DFT results

We ran r2SCAN on Ta4Cu3 [P6/mmm] and found that its c33 is 397.3 GPa, its c44 is 78.89 GPa, its Poisson's ratio from the Hill-averaged bulk and shear moduli is 0.296, its longitudinal sound velocity v_l (polycrystalline) is 4.767 km s⁻¹, its v_t (polycrystal) is 2.564 km s⁻¹ and its Debye temperature Θ_D from the average sound velocity is 344.6 K.

When V_Zr^0 in tetragonal Ta3ZrC4 [I4/mmm] (pure-element reservoirs, 32-atom supercell) is calculated with HSE06 (remark: doubtful: it includes the strain energy of another functional's geometry), the ΔE_f is 5.69 eV.

When Cs3RbPt2Bi4 [Amm2] is calculated with r2SCAN (remark: doubtful), the orientationally averaged effective hole mass (harmonic average) is 1.087 m₀.

We ran PBEsol on monoclinic WMoZrO8 [Cm] and found that its effective mass of electrons is 0.84 m₀.

When trigonal Pt3TaS4Se4 [P3m1] is calculated with MS1, the DOS within ~0.4 eV of E_F is 0.179 states/eV per atom.

We ran r2SCAN on L12 Rh3V and found that its volume per atom is 13.5 Å³ per atom. In experiments on it, the volume is 13.66 Å³/atom (diffraction).

When the (001) face of orthorhombic MnTlCl3 [Pnma] (t_film = 14.4 Å) is calculated with HSE06, the specific surface energy is 0.10 J m⁻².

We ran HSE06+D3 on trigonal In2TeSe [P-3m1] and found that its effective mass of electrons is 0.12 m₀.

We ran mBEEF on the (0001) face of hexagonal Pt2Te [P63/mmc] (t_film = 8.7 Å) and found that its E_vac − E_F is 5.16 eV.

We ran HSE06 on a (100)-oriented film of SnAg4Pd (~9 Å thick, indexed on the ordered crystal's axes, outermost Ag replaced by Cu) and found that its E_vac − E_F is 4.67 eV.

When scheelite NbLuO4 is calculated with PBEsol+DMFT, the largest long-lived d-shell local moment in the paramagnetic state is 0.000 μB and the maximum short-time (τ = 0) d-shell moment is 1.379 μB.

When monoclinic Cu2NaH2Se2O10 [C2/m] is calculated with LDA, the highest spin magnetic moment among all atomic sites is 0.270 μB.